{"formula": "BaZnV2O7 (barium zinc pyrovanadate)", "sg": "P21/c, No. 14", "xc": "r2SCAN+U", "elastic shear modulus [GPa]": 22, "Young's modulus [GPa]": 59}
{"formula": "Al2O7Si2", "sg": "C2/m, No. 12", "xc": "r2SCAN", "elastic shear modulus [GPa]": 76, "Young's modulus [GPa]": 201}
{"formula": "NiGeF6", "sg": "R-3", "xc": "r2SCAN+U", "elastic shear modulus [GPa]": 41, "Young's modulus [GPa]": 92}
{"formula": "rock-salt tantalum mononitride", "measured": "TaN (ε, P-62m): Young's modulus 575.65 GPa (293 K)", "xc": "r2SCAN", "elastic shear modulus [GPa]": 120, "Young's modulus [GPa]": 324}
{"formula": "calcium magnesium nitride Ca6Mg2N", "sg": "Fm-3m, No. 225", "xc": "r2SCAN", "elastic shear modulus [GPa]": 15, "Young's modulus [GPa]": 38}
{"formula": "gamma-C2S", "sg": "Pnma, No. 62", "measured": "Ca2SiO4 (phase not stated): Young's modulus 140 GPa", "xc": "r2SCAN+rVV10", "elastic shear modulus [GPa]": 53, "Young's modulus [GPa]": 136}
{"formula": "cesium copper scandium sulfide CsCuScS3", "sg": "Cmcm, No. 63", "xc": "r2SCAN+rVV10", "elastic shear modulus [GPa]": 23, "Young's modulus [GPa]": 56}
{"formula": "La-Mg-Ga compound LaMg3Ga2", "sg": "C2/m, No. 12", "xc": "r2SCAN", "elastic shear modulus [GPa]": 35, "Young's modulus [GPa]": 86}
{"formula": "zirconium platinum nitride Zr4Pt2N", "sg": "Fd-3m, No. 227", "xc": "r2SCAN+rVV10", "elastic shear modulus [GPa]": 79, "Young's modulus [GPa]": 209}
{"formula": "alpha-gallia", "sg": "R-3c, No. 167", "measured": "Ga2O3 (R-3c): Young's modulus 283.4 GPa (film, (0001) face, nanoindentation); Ga2O3 (β, C2/m): shear modulus 88 GPa (Voigt average from measured single-crystal stiffnesses)", "xc": "r2SCAN+rVV10", "elastic shear modulus [GPa]": 106, "Young's modulus [GPa]": 277}
{"formula": "radium copper oxide RaCu2O3", "sg": "Cmmm, No. 65", "xc": "r2SCAN+U", "elastic shear modulus [GPa]": 43, "Young's modulus [GPa]": 111}
{"formula": "strontium rhodium nitride Sr3RhN3", "sg": "P63/m, No. 176", "xc": "r2SCAN", "elastic shear modulus [GPa]": 38, "Young's modulus [GPa]": 97}